How well do first-principles methods describe (C4H4N2)(C2I2) (P-1)?

Volume: calculated: r2SCAN+D4 15.54 Å³/atom; r2SCAN+rVV10 15.1 Å³/atom | measured: 15.73 Å³/atom (293 K, diffraction)